Task: estimate the DFT (PBE) result for a (110)-oriented cubic Na2S surface (No. 225) (6.8 Å film) (remark: doubtful: it includes the strain energy of another functional's geometry).
Answer: γ_surf 0.40 J m-2

Q: What does DFT (PBEsol) give for cubic Cs2NaFeF6 (No. 225)?
A: The lattice parameter a is 8.700 Å, the D_calc is 4.626 g/cc, the nearest-neighbor distance averaged over all atoms is 2.233 Å and the shortest interatomic distance is 1.969 Å.
In the lab, it shows a = 8.739 Å (elpasolite, metastable high-pressure phase, diffraction).

Task: estimate the SevenNet-0 (machine-learned potential) result for rhombohedral ordered AlAs0.5Sb0.5 (No. 160).
Answer: atomic volume 26.6 Å³/atom

Task: estimate the MACE-MPA-0 (machine-learned potential) result for Hf_Sc in rhombohedral Y2ScInN4 (No. 166) (1 in 4).
Answer: energy of substitution -0.38 eV

Q: What does DFT (PBEsol) give for neutral Ga_In (site 1 of 4) in trigonal In2GaP3 (No. 156) (36-atom cell)?
A: The theoretical largest energy gap near the Fermi level is 0.603 eV and the theoretical E_gap (HOMO-LUMO) is 0.603 eV.

Task: estimate the DFT (PBEsol) result for the (0001) surface of Pr2O3 (P-3m1) (5.9 Å film).
Answer: work function Φ 3.21 eV
As measured, Pr2O3 (phase not stated) has a work function of 2.8 eV (apparent (Richardson) work function, thermionic emission).

Task: estimate the hybrid DFT (HSE06) result for Sb_S (site 2 of 3) in trigonal ordered CdS0.75Te0.25 (No. 156) (1 in 12) (remark: doubtful).
Answer: net spin magnetisation per cell 0.000 μB and max. atomic spin moment m_s 0.000 μB

Q: What does PBE+D3(BJ) give for a neutral Sn vacancy in SnGe5Si2 (P3m1) (32-atom cell, from the pure elements) (remark: doubtful: it includes the strain energy of another functional's geometry)?
A: The ΔE_f is 1.19 eV.

Q: What does DFT (PBEsol) give for rutile GeO2 (No. 136)?
A: The E_form is -1.76 eV atom⁻¹.
In the lab, it shows a formation enthalpy of -580.1 kJ/mol (298.15 K).

Task: estimate the r2SCAN+rVV10 result for a (101)-oriented tetragonal CoSn2 surface (No. 140) (4.1 Å film).
Answer: work function Φ 4.54 eV

Task: estimate the optB86b-vdW result for monoclinic ordered MoS1.75Se0.25 (No. 6).
Answer: theoretical largest energy gap near the Fermi level 0.722 eV and theoretical E_gap (HOMO-LUMO) 0.722 eV

Q: What does DFT (PBE) give for Si substituting for Al in chalcopyrite CuAlS2 (I-42d) (1 in 8) (remark: doubtful)?
A: The net spin magnetisation per cell is 0.110 μB and the max. atomic spin moment m_s is 0.021 μB.

Task: estimate the MACE-MPA-0 (machine-learned potential) result for Ga substituting for Ge in GeSi2N4 (P21/m) (1 in 4).
Answer: energy of substitution 0.45 eV

Task: estimate the revPBE result for V3CrTe6 (R-3) (remark: doubtful: it includes the strain energy of another functional's geometry).
Answer: E_form -0.32 eV atom⁻¹

Task: estimate the HSE06@PBE result for a (11-20)-oriented rhombohedral BiAlO3 surface (5.4 Å film).
Answer: IP 6.14 eV

Q: What does DFT-LDA give for a 2D form of rhombohedral ordered In0.5Ga0.5S (No. 160) (4 layers)?
A: The theoretical direct band gap is 0.745 eV.